{"compound": "HfZrSn2O8", "space_group": "C2/m, #12", "method": "MACE-MPA-0 (machine-learned potential)", "remark": "without LO-TO splitting", "top optical phonon [cm⁻¹]": 721}
{"compound": "MgZn3O4", "space_group": "Pm, #6", "system": "-0.75% biaxial strain in the (010) plane", "method": "PBEsol+D3", "mean electron mass [electron masses]": 0.20}
{"compound": "NaBiHfTiO6", "space_group": "F-43m", "method": "DFT (PBEsol)", "remark": "without LO-TO splitting", "top optical phonon [cm⁻¹]": 887}
{"compound": "chromium(VI) oxide (CrO3)", "space_group": "Ama2, #40", "system": "-3.6% biaxial strain in the (001) plane, other dimensions held", "method": "PBE+D3(BJ)", "remark": "doubtful", "hole mass (harmonic mean over directions) [m_e]": 2.363}
{"compound": "Co2Ge", "space_group": "Pnma", "system": "+2% biaxial strain in the (010) plane, other dimensions held", "method": "DFT (PBEsol)", "density of states within about 0.4 eV of the Fermi level [states/eV per atom]": 1.066, "spin polarisation near the Fermi level [%]": -29.80, "largest spin moment on one atom [μB]": 0.731, "mean in-plane stress, positive in tension [GPa]": 8.200}
{"compound": "CoSb6Se2", "space_group": "P-62m, #189", "method": "DFT (LDA)", "density [g/cm³]": 7.553, "mean distance to the nearest neighbour [Å]": 2.834, "lattice constant a [Å]": 7.988, "lattice constant c [Å]": 3.770, "mean distance from the Se site to its 9 nearest neighbours [Å]": 3.166}
{"compound": "CuAsPCl", "space_group": "P3m1, #156", "system": "on the lattice of CuSbPCl", "method": "PBE+D3(BJ)", "mean distance to the nearest neighbour [Å]": 2.497, "mean distance from the As site to its 4 nearest neighbours [Å]": 2.555}
{"compound": "Cd5S2Se2Te", "space_group": "I-4m2", "system": "-4.5% uniaxial strain along [001], other dimensions held", "method": "optB88-vdW", "calculated smallest direct gap [eV]": 0.594}
{"compound": "ScYGa2N4", "space_group": "R3m, #160", "method": "DFT (PBE)", "hole mass (harmonic mean over directions) [m_e]": 0.482}
{"compound": "InSc3O6", "space_group": "R3, #146", "system": "+2% biaxial strain in the (0001) plane", "method": "DFT (PBEsol)", "energy relative to the unstrained cell [meV/atom]": 10.18, "mean in-plane stress, positive in tension [GPa]": 6.777}
{"compound": "In2GaAlSb4", "space_group": "Cm, #8", "method": "SevenNet-0 (machine-learned potential)", "energy of formation [eV per atom]": -0.13}
{"compound": "HfZrO4", "space_group": "P-4m2", "method": "DFT (PBE)", "calculated smallest direct gap [eV]": 4.328}
{"compound": "B82 Ni2In", "system": "at 6 GPa", "method": "DFT (PBE)", "lattice constant a [Å]": 4.265, "lattice constant c [Å]": 5.178, "density [g/cm³]": 9.455, "mean distance to the nearest neighbour [Å]": 2.505, "shortest distance from In to its first shell of neighbours [Å]": 2.462, "longest distance from In to its first shell of neighbours [Å]": 2.782, "expt.": "Ni2In (B8_2, P63/mmc) at ambient pressure: a = 4.19, c = 5.16 Å"}
{"compound": "Ag2In3", "space_group": "C2/m, #12", "system": "at 1 GPa", "method": "DFT (r2SCAN)", "remark": "doubtful: the k-mesh, or the interpolation on it, may be too coarse", "density of states within about 0.2 eV of the Fermi level [states/eV per atom]": 0.337}
{"compound": "HgBe3S2Se2", "space_group": "Pmm2, #25", "system": "+2% biaxial strain in the (010) plane, other dimensions held", "method": "DFT (r2SCAN)", "mean distance to the nearest neighbour [Å]": 2.255, "shortest distance from Be to its first shell of neighbours [Å]": 2.177, "longest distance from Be to its first shell of neighbours [Å]": 2.275}
{"compound": "TiMo2S3Se3", "space_group": "P3m1, #156", "method": "PBE+D3(BJ)", "energy of formation [eV per atom]": -0.94}
{"compound": "HfMo2TiO8", "space_group": "P2/m, #10", "system": "+0.5% uniaxial strain along [001]", "method": "SevenNet-l3i5 (machine-learned potential)", "volume [Å³ per atom]": 11.9}
{"compound": "Zn2SO", "space_group": "Cm, #8", "system": "+4.5% shear strain between [001] and [100]", "method": "HSE06@PBE", "calculated smallest direct gap [eV]": 2.643}
{"compound": "YSc3In3N7", "space_group": "R3m, #160", "method": "DFT (PBEsol)", "hole mass (harmonic mean over directions) [m_e]": 0.414}
{"compound": "PbMg2SeTe2", "space_group": "Imm2, #44", "system": "+1% uniaxial strain along [010]", "method": "DFT (r2SCAN)", "volume [Å³ per atom]": 35.4}
{"compound": "PtAgCuIn", "space_group": "Pmmm", "method": "vdW-DF-cx", "density of states within about 0.2 eV of the Fermi level [states/eV per atom]": 0.374, "mean Fermi velocity [10⁵ m/s]": 7.947}
{"compound": "In2TeSe", "space_group": "R3m, #160", "method": "PBE+D3(BJ)", "shear modulus (Hill average) [GPa]": 14.14, "Young's modulus (Hill average) [GPa]": 36.06, "elastic constant C11 [GPa]": 57.84, "elastic constant C12 [GPa]": 18.58, "elastic constant C13 [GPa]": 15.02, "elastic constant C33 [GPa]": 35.38}
{"compound": "RbTlO", "space_group": "P4/nmm, #129", "method": "revPBE+D3(BJ)", "remark": "doubtful: it relaxed to a cell whose proportions differ from the given one's by over 8%; without LO-TO splitting", "top optical phonon [cm⁻¹]": 506}
{"compound": "perovskite lanthanum lutetium oxide", "system": "-1.5% uniaxial strain along [010]", "method": "DFT (PBE)", "volume [Å³ per atom]": 14.6}
{"compound": "NiCu7", "space_group": "Cmmm, #65", "method": "LAK", "density of states within about 0.2 eV of the Fermi level [states/eV per atom]": 0.350}
{"compound": "lithium metaarsenate (LiAsO3)", "space_group": "R-3c, #167", "method": "DFT (PBEsol)", "remark": "doubtful", "hole mass (harmonic mean over directions) [m_e]": 1.356}
{"compound": "Pt2NiCu3", "space_group": "Cm", "method": "DFT (PBEsol)", "remark": "doubtful: the average over energy may be far from the value at the Fermi level itself, and can even change the other way", "density of states within about 0.2 eV of the Fermi level [states/eV per atom]": 0.776}
{"compound": "Li3Ag", "space_group": "I4/mmm, #139", "method": "DFT (PBE)", "elastic constant C33 [GPa]": 28.77, "elastic constant C44 [GPa]": 21.96, "Poisson's ratio (Hill average)": 0.325, "longitudinal speed of sound in a polycrystal [km/s]": 3.558, "transverse speed of sound in a polycrystal [km/s]": 1.814, "elastic Debye temperature [K]": 235.1}
{"compound": "copper(I) oxide (Cu2O)", "space_group": "Cmcm, #63", "method": "revPBE", "calculated smallest direct gap [eV]": 1.022, "expt.": "Cu2O (cubic, Pn-3m): band gap 2.17 eV (298 K)"}
{"compound": "B2NP", "space_group": "R3m, #160", "method": "DFT (LDA)", "remark": "without LO-TO splitting", "top optical phonon [cm⁻¹]": 1005}
{"compound": "ferrous oxide (FeO)", "space_group": "Fm-3m, #225", "system": "-1% biaxial strain in the (001) plane", "method": "DFT (LDA)", "volume [Å³ per atom]": 9.1, "expt.": "unstrained FeO (Fm-3m): volume 10.12 Å³/atom (298 K, diffraction)"}
{"compound": "ilmenite-type MnNiO3", "method": "DFT (PBE)", "volume [Å³ per atom]": 9.4}